Simulation summary

Crystal; Space group; Method; V/N [Å^3/atom]; experiment
ZrVO4; P2/c; DFT-r2SCAN; 10.4; -
Mn₁₁Pd₂₁; P4/mmm; DFT-r2SCAN; 14.8; -
La₂SiN₃; Cmce; DFT-r2SCAN; 15.0; -
ScCoRu; Imma; DFT-PBEsol; 14.4; -
BaIr₂Ga₂; Fddd; DFT-r2SCAN; 21.6; -
Sc₂(CN₂)₃; R3̄c; r2SCAN+rVV10; 13.3; -
Ti5Sn2; C2/m; DFT-r2SCAN; 18.2; -
triclinic KGdMo₂O₈; -; r2SCAN+U; 14.4; KGdMo2O8 (Pbcn): volume = 15.51 Å³/atom (293 K, diffraction)